DFT results

With r2SCAN, we obtain for hexagonal PdPo in P6_3/mmc a shear modulus of 24 GPa and an elastic modulus (E) of 65 GPa.

With G0W0 with spin-orbit coupling, we obtain for double perovskite cesium sodium bismuth chloride a calculated E_g of 5.21 eV. Measurements on Cs2NaBiCl6 (Fm-3m) find an optical gap of 3.42 eV (UV-vis absorption).